{"compound": "Ni", "space_group": "Fm-3m", "method": "r2SCAN", "elastic constant C12 [GPa]": 170.8, "elastic constant C44 [GPa]": 143.4, "largest spin moment on one atom [μB]": 0.759, "Poisson's ratio (Hill average)": 0.290, "longitudinal speed of sound in a polycrystal [km/s]": 6.198, "transverse speed of sound in a polycrystal [km/s]": 3.373, "observed": "C12 147 GPa (fcc, single crystal), C44 118 GPa (fcc, single crystal), ordered moment 0.6 μB (for Ni, reduced to saturation at 0 K), Poisson's ratio 0.312 (fcc), longitudinal speed of sound 5630 m/s (from measured elastic properties), transverse speed of sound 3 km/s (polycrystal, 295 K)"}
{"compound": "MoOs3", "space_group": "Pmmn, orthorhombic", "system": "(100) biaxial strain, ε = +1.5%", "method": "r2SCAN", "lattice constant a [Å]": 4.324, "lattice constant b [Å]": 5.591, "lattice constant c [Å]": 4.855, "density [g/cm³]": 18.86, "mean distance to the nearest neighbour [Å]": 2.694, "shortest distance from Mo to its first shell of neighbours [Å]": 2.696}
{"compound": "Li2HSbS4", "space_group": "P1, triclinic", "method": "GAM", "formation energy [eV/atom]": -0.53}
{"compound": "YLu3Cu4C4", "space_group": "Cmmm, orthorhombic", "method": "PBEsol", "formation energy [eV/atom]": -0.21}